{"compound": "Si2GeO6", "space_group": "C2", "system": "+2.25% biaxial strain in the (001) plane", "method": "DFT (PBE)", "theoretical band gap [eV]": 4.48}
{"compound": "Ni5Pt3MnFe3", "space_group": "Pmmm", "method": "DFT (PBEsol)", "net spin moment [μB/atom]": 1.39}
{"compound": "VBiO4", "space_group": "I-4m2", "system": "at 5 GPa", "method": "DFT (PBE)", "volume [Å³/atom]": 14.1, "measured": "VBiO4 (Pbcn) at ambient pressure: volume 13.51 Å³/atom (diffraction)"}
{"compound": "SnGeSi4", "space_group": "P-1", "system": "-1.5% uniaxial strain along [010], other dimensions held", "method": "DFT (r2SCAN)", "theoretical minimum direct band gap [eV]": 1.055}
{"compound": "TiPbN2", "space_group": "P3m1", "method": "PET-MAD-S 1.6+D3(BJ) (machine-learned potential)", "remark": "without LO-TO splitting", "highest-frequency Γ mode without LO–TO splitting [1/cm]": 750}
{"compound": "TmCoSn", "space_group": "Pnma", "method": "DFT (PBE)", "volume [Å³/atom]": 19.8}
{"compound": "NbYO4", "space_group": "P2/c", "system": "+2% biaxial strain in the (010) plane, other dimensions held", "method": "HSE06@PBE", "theoretical minimum direct band gap [eV]": 5.734, "measured": "unstrained NbYO4 (monoclinic fergusonite, C2/c): band gap 4.56 eV (powder, 300 K, diffuse reflectance)"}
{"compound": "Ta5Ge3", "space_group": "I4/mcm", "system": "+0.75% biaxial strain in the (001) plane", "method": "DFT (PBEsol)", "electronic DOS in a window of about ±0.4 eV centered on the Fermi energy [states/eV per atom]": 0.381, "energy relative to the unstrained structure [meV per atom]": 2.063, "average of the two in-plane principal stresses (tension taken as positive) [GPa]": 2.795}
{"compound": "PbFBr", "space_group": "P4/nmm", "method": "DFT (PBEsol)", "harmonic mean of the directional hole effective masses [m₀]": 1.271}
{"compound": "NbFe6Ge6", "space_group": "P6/mmm", "method": "DFT (PBE)", "volume [Å³/atom]": 13.6, "measured": "volume 13.40 Å³/atom (diffraction)"}
{"compound": "HfTiC2", "space_group": "P4/mmm", "method": "MACE-MPA-0 (machine-learned potential)", "volume [Å³/atom]": 11.6}
{"compound": "Sb4P3Cl3", "space_group": "Cm", "method": "DFT (PBE)", "volume [Å³/atom]": 29.7}